Simulation summary

rhombohedral ordered Ba0.5Ca0.5Se0.5Te0.5 (R3m)
functional: r2SCANh
calculated band-gap energy: 2.46 eV

epsilon-iron monosilicide (P213)
functional: M06-SX
calculated band-gap energy: 2.04 eV
experiment: band gap = 0.06 eV (cubic, approximate, below 100 K; gap closes at higher temperature)

tetragonal ordered PbMgS0.5Se1.5 (P4mm)
functional: HSE
calculated band-gap energy: 1.48 eV

CsVCl3 (P63/mmc), +0.5% biaxial strain in the (0001) plane
functional: M06-SX
remark: doubtful: the run may have ended in a false, metastable or unconverged electronic or spin state
calculated band-gap energy: 0.00 eV

trigonal Mg2 Se1 Te5 Zn4 (P3m1)
functional: HSE
calculated band-gap energy: 1.68 eV

trigonal ordered ZrS1.5Se0.25Te0.25 (P3m1), with the lattice vectors of Pt4S6SeTe
functional: HSE
calculated band-gap energy: 0.00 eV

tetragonal Al3 Cu7 Ru2 (I-4m2)
functional: BEEF-vdW
calculated band-gap energy: 0.00 eV

Sn5STe4 (Imm2), +3% biaxial strain in the (100) plane, other dimensions held
functional: HSE
calculated band-gap energy: 0.46 eV

orthorhombic Be1 Se2 (Pnnm)
functional: HSE
calculated band-gap energy: 1.14 eV

monoclinic zirconium trisulphide (P21/m), uniaxial strain ε = -0.75% along [001]
functional: r2SCAN+rVV10
calculated band-gap energy: 1.43 eV
experiment: unstrained ZrS3 (P21/m): band gap = 1.91 eV

tetragonal Hg1 Pt6 Ti1 (P4/mmm)
functional: LDA
calculated band-gap energy: 0.00 eV

monoclinic ordered In4BiAs0.5P1.5 (Pm)
functional: HSE
calculated band-gap energy: 0.00 eV

2H-SnS2 (P-3m1), +1.2% shear strain between [1-100] and [11-20]
functional: LDA
calculated band-gap energy: 1.32 eV
experiment: unstrained SnS2 (P-3m1): band gap = 2.28 eV (single crystal, 300 K, indirect, XPS and IPES)

L12 NbRu3, +2.4% axial strain along [110] at fixed cross-section
functional: vdW-DF
calculated band-gap energy: 0.00 eV
experiment: unstrained NbRu3 (phase not stated): band gap = 0 eV (a metal, no gap)

trigonal P2 Pb3 Se6 (P-3), uniaxial strain ε = +2% along [1-100]
functional: HSE
calculated band-gap energy: 1.26 eV

orthorhombic ordered Rb3OCl0.5Br0.5 (Cmmm)
functional: DD-PBE0
calculated band-gap energy: 2.96 eV

orthorhombic Al3 Cu1 Ti2 W10 (Fmm2), biaxially strained by +1.5% in the (001) plane
functional: HSE
calculated band-gap energy: 0.00 eV

cubic Co2 Mn1 Pb1 (Fm-3m), +1.5% axial strain along [001] at fixed cross-section
functional: PBEsol+SOC
calculated band-gap energy: 0.00 eV

Mn3NP (Cmcm), no spin
functional: HSE
calculated band-gap energy: 0.00 eV

orthorhombic Ge1 Hf1 Se1 Te3 (Cmc21), at a pressure of 2 GPa
functional: rev-vdW-DF2
remark: doubtful: the gap is so narrow that the bands may be crossed or inverted
calculated band-gap energy: 0.13 eV

tetragonal Al4 Mg1 Pt5 (P4/mmm)
functional: HSE
calculated band-gap energy: 0.00 eV

ZrSi3C4 (Amm2)
functional: LDA
calculated band-gap energy: 0.87 eV

Ni4AgSn2Sb (I4/mmm), on the lattice of Ni4InSn2Sb
functional: HISS
calculated band-gap energy: 0.00 eV

TaRuCo2 (I4/mmm), -1.6% biaxial strain in the (001) plane
functional: mBEEF
calculated band-gap energy: 0.00 eV